## BaMgGa3, (100) film, slab thickness of about 14 Å
r2SCAN results
WF: 3.4 eV

## ScCu4Al (F-43m), neutral Cu-on-Sc antisite (Cu_Sc), cell size N_atoms = 24
LDA results
electronic DOS in a window of about ±0.4 eV centered on the Fermi energy: 0.386 states/eV per atom

## La2GeI2, sheet
r2SCAN results
IP: 5.1 eV

## B1 InSb
r2SCAN results
atomic volume: 28 Å³/atom
measured: InSb (F-43m): volume = 33.98 Å³/atom (diffraction)

## Tm, (001) film, about 8 Å thick, with Zr for the outermost Tm
PBEsol results
remark: doubtful
electronic DOS in a window of about ±0.2 eV centered on the Fermi energy: 4.111 states/eV per atom
DOS spin polarization near E_F: -28.18 %

## Ir3Rh (1 1 1) (Pm-3m), film 13.2 angstroms in thickness
HSE06 results
remark: doubtful
electronic DOS in a window of about ±0.2 eV centered on the Fermi energy: 0.878 states/eV per atom

## BaSn2F5I (Pmma), Cl dopant on a F site (Cl_F) (site 3 of 3), 1 of 20 replaced
optB88-vdW results
calculated largest energy gap near the Fermi level: 2.499 eV
calculated HOMO-LUMO energy gap ΔE_HL: 2.499 eV

## Pd6CuBi (P4/mmm), neutral Pd vacancy (next to 4 Cu and 8 Pd), 32-atom cell, from the pure elements
r²SCAN+SOC results
remark: doubtful: it includes the strain energy of another functional's geometry
formation energy: 1.2 eV

## ordered Hg0.25Zn0.75Se (Pmn21)
PBEsol results
remark: doubtful
ε_∞ (isotropic average): 8.592
mean long-wavelength refractive index: 2.931

## PtAgCu2 (R-3m), Co dopant on a Pt site (Co_Pt), 12.5% Co doping
PBEsol results
electronic DOS in a window of about ±0.4 eV centered on the Fermi energy: 0.472 states/eV per atom
DOS spin polarization near E_F: -16.00 %
highest spin moment of any atom: 1.574 Bohr magnetons

## YCu4Al2 (I4/mmm), Au substituting for Cu, 1 in 16
r2SCAN results
electronic DOS in a window of about ±0.4 eV centered on the Fermi energy: 0.345 states/eV per atom

## ordered Sn0.1875Ge0.4375Si0.375 (Cm), neutral Sn vacancy (V_Sn) (site 3 of 3), 32-atom supercell, referenced to the pure elements
r2SCAN results
formation energy: 1.7 eV

## BaIr2BAs (I4mm), (100) surface, 9.9 Å film
r2SCAN results
electronic DOS in a window of about ±0.2 eV centered on the Fermi energy: 0.384 states/eV per atom

## TlInTiF6 (Cm), (010) surface, 6.0 Å film
HISS results
EA: 2.8 eV

## HfSb2 (P4/nmm)
r²SCAN+SOC results
remark: doubtful
electronic DOS in a window of about ±0.4 eV centered on the Fermi energy: 0.326 states/eV per atom

## TiGeO4 (1 1 0) (C2/m), film 7.0 angstroms in thickness
r²SCAN+D3(BJ) results
surface energy σ: 0.9 J m⁻²

## Ti3WRu4 (R-3m), neutral Ru-on-Ti antisite (site 2 of 2), 32-atom cell, from the pure elements
HSE06 results
remark: doubtful: it includes the strain energy of another functional's geometry
formation energy: 1.6 eV

## NaAg3HfS4 (P-43m), neutral Hf vacancy (V_Hf), cell size N_atoms = 36
HISS results
calculated largest energy gap near the Fermi level: 1.787 eV
calculated HOMO-LUMO energy gap ΔE_HL: 0.000 eV
total magnetic moment per cell: 4 Bohr magnetons
highest spin moment of any atom: 0.539 Bohr magnetons

## Pt3Au (Cmmm), Ag dopant on an Au site (Ag_Au), 1 of 8 replaced
LDA results
electronic DOS in a window of about ±0.4 eV centered on the Fermi energy: 1.170 states/eV per atom

## chalcopyrite CuGaSe2, As dopant on a Se site (As_Se), 1 of 16 replaced
PBEsol results
energy of substitution: 1.0 eV

## KLiCdO2 (C2/m)
r2SCAN results
enthalpy of formation: -1.5 eV/atom

## Pt3Se4Te2, sheet
LDA results
remark: doubtful
IP: 5.2 eV

## Pt5CdP (P4/mmm), Ga dopant on a Cd site (Ga_Cd), 1 of 4 replaced
HSE06 results
electronic DOS in a window of about ±0.4 eV centered on the Fermi energy: 0.261 states/eV per atom

## La2AgBi (P4/mmm), Cd dopant on an Ag site (Cd_Ag), 1 of 8 replaced
PBEsol results
energy of substitution: -0.2 eV

## Ga2S2Te (0 1 0) (Cc), film 10.4 angstroms in thickness
PBEsol results
surface energy σ: 0.6 J m⁻²

## ThOPo (P4/nmm), sheet, 2 layers
HSE06+D3(BJ) results
IP: 5.4 eV

## AgBiSb2Te4 (I4/mmm)
r2SCAN results
remark: doubtful: the cell and its end members may not have kept one structure
mixing energy relative to AgSb3Te4 and AgBi3Te4 in the I4/mmm structure: -0.804 meV per atom

## Y2Ge3 (Immm)
r²SCAN+SOC results
atomic volume: 22 Å³/atom

## B2 ScCo (1 1 0), film 8.7 angstroms in thickness
r2SCAN results
WF: 4.1 eV

## stibnite Sb2S3, Cd dopant on a Sb site (Cd_Sb) (3-fold site), 1 of 16 replaced
PET-OMat-S+D3(BJ) (machine-learned potential) results
energy of substitution: -0.1 eV

## BeSb2 (C2/c), As dopant on a Sb site (As_Sb) (site 2 of 5), 1 of 32 replaced
r2SCAN results
lattice parameter a: 11.89 Å
b lattice parameter: 11.89 Å
c-axis lattice parameter: 9.290 Å
doped-site bond distance d_avg, averaged over the 2 nearest neighbours: 2.298 Å
relative change in volume per atom: -0.948 %

## ScZnVO4 (Imma), N dopant on an O site (N_O) (next to 2 Sc, 1 V and 1 Zn), 1 of 16 replaced
HSE06 results
total magnetic moment per cell: 7 Bohr magnetons
highest spin moment of any atom: 1.843 Bohr magnetons